Simulation summary

With DFT-r2SCAN, we obtain for aurous sulfide(100) surface (Pn-3m, no. 224) (terminated by a half-occupied layer of Au, with S beneath) an energy of filled surface states above the top of the valence band of 0.82 eV, an unoccupied surface-state position below the conduction band edge of 0.57 eV and a scalar surface stress ½ Tr f (positive if tensile) of -0.2 N/m.
With DFT-HSE06, we obtain for a sulfur-on-mercury antisite in HgZnS2 (Cm, no. 8) (site 2a at 0 0 0) (remark: further charges may be stable) a (+/0) charge transition level above the VBM of 0.62 eV and a (+/0) charge transition level below the CBM of 0.90 eV.
Calculations on AgCrF6 (P-1, no. 2) with r²SCAN+U+rVV10 yield a shortest Cr–F distance of 1.78 Å and a shortest Ag–F distance of 2.09 Å.
Calculations on a self-trapped electron polaron in YSc2In3Se6 (C2/m, no. 12) with r²SCAN+rVV10 (remark: no self-trapped carrier was found) yield a stabilisation energy of the self-trapped state of 0.00 eV.
With DFT-r2SCAN, we obtain for a self-trapped electron in MgBeSn2P4 (I-4) (remark: no self-trapped carrier was found) a stabilisation energy of the self-trapped state of 0.00 eV.
Calculations on chlorine incorporated on the oxygen sublattice in strontium metavanadate (C2/m, no. 12) (site 4i at 0.32 0 0.85) with r²SCAN with HSE06 band edges (remark: The perfect crystal gains by a distortion that a defect or a carrier set off in another calculation, so it is probably unstable at 0 K, and these numbers are for the undistorted form) yield a (+/0) charge transition level above the VBM of 2.52 eV and a (+/0) charge transition level below the CBM of 1.48 eV.
With r²SCAN with HSE06 band edges, we obtain for interstitial oxygen in MgPd2PtO6 (Cmmm, no. 65) (in equilibrium with the phases into which the crystal would decompose) (remark: further charges may be stable) a ΔHf (EF = E_VBM + Eg/2) of 1.91 eV.
With DFT-r2SCAN, we obtain for the (110) surface of PtSn4 (Ccce) (ending in Sn over Sn and Pt) an electron work function of 4.2 eV. In the lab, PtSn4 (orthorhombic PtSn4, Ccce) shows a work function of 4.7 eV (film, (010) face, photoemission secondary electron cut-off).
Calculations on CuNiCr4Se8(100) surface (F-43m, no. 216) (Cu-terminated, with Cr2Se4 beneath and, on the other side, Cr2Se4-terminated, with Ni beneath) with DFT-r2SCAN yield an average surface energy of 0.60 J/m2 and a directionally averaged mean tensile surface stress f of 0.1 N/m.
Calculations on a selenium-site vacancy in DyPSe3S (P-1, no. 2) (site 2i at 0.07 0.04 0.73) with DD-RSH-CAM (remark: further charges may be stable; 4f levels left out) yield a (2+/+) charge transition level above the VBM of 0.44 eV, a (2+/+) charge transition level below the CBM of 2.11 eV, a (+/0) charge transition level above the VBM of 0.70 eV and a (+/0) charge transition level below the CBM of 1.85 eV.
Calculations on NbCrP(100) surface (Pnma, no. 62) (P-terminated, with Cr beneath) with DFT-r2SCAN yield a magnetic moment within the atomic spheres of the uppermost Cr atoms of 3.03 Bohr magnetons.
With DFT-r2SCAN, we obtain for Ca2Bi2O7(110) surface (Imma, no. 74) (terminated by a half-occupied layer of O, with O and 2 O beneath, from the bulk band edges) an ionization potential of 7.2 eV.
With DFT-HSE06, we obtain for a randomly mixed alloy of Sr6YMn0.25Sc0.75(BO3)6 (P-1, no. 2) a calculated band gap of 3.0 eV.
With r²SCAN+rVV10 with HSE06 band edges, we obtain for an arsenic-site vacancy in Ba2SrAs4 (Fdd2, no. 43) (site 16b at 0.09 0.33 1.0, in the growth that favours it most) (remark: further charges may be stable) a ΔHf (EF = E_VBM + Eg/2) of 0.90 eV.
Calculations on stannite Ag2CdGeSe4(103) surface (Ag-terminated, with Se beneath, from the bulk band edges) with DFT-HSE06 yield a CBM depth below vacuum of 4.9 eV.
Calculations on zirconium incorporated on the yttrium sublattice in YSi3N5 (P212121, no. 19) with DFT-HSE06 yield a (+/0) charge transition level above the VBM of 3.28 eV, a (+/0) charge transition level below the CBM of 1.87 eV, a (0/−) charge transition level above the VBM of 4.16 eV, a (0/−) charge transition level below the CBM of 0.98 eV, a (−/2−) charge transition level above the VBM of 4.41 eV and a (−/2−) charge transition level below the CBM of 0.73 eV.
With DFT-r2SCAN, we obtain for YNiGe2(001) surface (Cmcm, no. 63) (YNiGe2-terminated, with YNiGe2 beneath) a surface energy of 1.1 J/m2.
Calculations on the (010) surface of Cu2MgSiSe4 (Pmn21) (ending in 2 Se over 2 Cu, from the bulk band edges) with DFT-r2SCAN yield an ionization potential of 5.0 eV.
Calculations on interstitial hafnium diffusion in indium(III) phosphide (4+ charge state) with DFT-r2SCAN yield an E_mig for diffusion in three dimensions of 2.47 eV.
With DFT-r2SCAN, we obtain for Fe4Ga(101) surface (I4/m, no. 87) (Fe-terminated, with Fe, Fe and Ga beneath) an electron work function of 4.0 eV.
With DFT-r2SCAN, we obtain for Ba3Sb2O6(01-1) surface (P-1, no. 2) (Ba-terminated, with O beneath, from the bulk band edges) an ionization potential of 3.6 eV.
With r²SCAN with HSE06 band edges, we obtain for Mg on La's site in SrLaGaO4 (I4mm) (remark: further charges may be stable) a number of unpaired electrons in the 0 charge state of 1 and a number of unpaired electrons in the -1 charge state of 0.00.
Calculations on interstitial H in K2TeI6 (P21/c) with r²SCAN+rVV10 with HSE06 band edges yield a (+/0) charge transition level above the VBM of 1.19 eV, a (+/0) charge transition level below the CBM of 0.98 eV, a (0/−) charge transition level above the VBM of 1.47 eV and a (0/−) charge transition level below the CBM of 0.70 eV.
Calculations on an arsenic-site vacancy in Sb2AsS2 (C2/m, no. 12) (in the growth that favours it most) with r²SCAN+rVV10 with HSE06 band edges yield a ΔHf (EF = E_VBM + Eg/2) of 1.31 eV.
With r²SCAN with HSE06 band edges, we obtain for O vacancy in KLi4NbO5 (P-1) (site 2i at 0.42 0.71 0.87) a number of unpaired electrons in the +2 charge state of 0.00, a number of unpaired electrons in the +1 charge state of 1, a number of unpaired electrons in the 0 charge state of 0.00 and a number of unpaired electrons in the -1 charge state of 1.
With DFT-HSE06, we obtain for a magnesium-site vacancy in BaMg5Bi4 (P-3m1, no. 164) (site 1b at 0 0 0.5) a (0/−) charge transition level above the VBM of 0.00 eV, a (0/−) charge transition level below the CBM of 0.59 eV, a (−/2−) charge transition level above the VBM of 0.03 eV and a (−/2−) charge transition level below the CBM of 0.56 eV.
With r²SCAN with HSE06 band edges, we obtain for a germanium-site vacancy in Ge2ON2 (Cmc21, no. 36) (in equilibrium with the phases into which the crystal would decompose) (remark: further charges may be stable) a ΔHf (EF = E_VBM + Eg/2) of 6.80 eV.
Calculations on a zinc-site vacancy in Zn2GeSiP4 (I-4, no. 82) (site 2c at 0 0.5 0.25, in the growth that favours it most) with r²SCAN with HSE06 band edges (remark: further charges may be stable) yield a ΔHf (EF = E_VBM + Eg/2) of 1.69 eV.
Calculations on nitrogen incorporated on the selenium sublattice in CdZn4Te4Se (Imm2, no. 44) (in the growth that favours it most) with r²SCAN+rVV10 with HSE06 band edges yield a defect formation energy at the valence band maximum (q = 0) of 2.61 eV and a defect formation energy at the valence band maximum (q = -1) of 2.65 eV.
Calculations on the (010) surface of Lu2Cu(SO4)2(TeO3)2 (P-1) (ending in O over 2 O, from the bulk band edges) with DFT-HSE06 yield a CBM depth below vacuum of 3.6 eV.
Calculations on La3AgSiS7(10-11) surface (P63, no. 173) (S-terminated, with a half-occupied layer of S, Ag, La (out of LaS) and La2S2 beneath, from the bulk band edges) with DFT-HSE06 yield a CBM depth below vacuum of 3.4 eV.
Calculations on a germanium-on-hafnium antisite in hafnium germanate (I41/a, no. 88) with r²SCAN with HSE06 band edges (remark: further charges may be stable) yield a (0/2−) charge transition level above the VBM of 3.77 eV and a (0/2−) charge transition level below the CBM of 2.44 eV.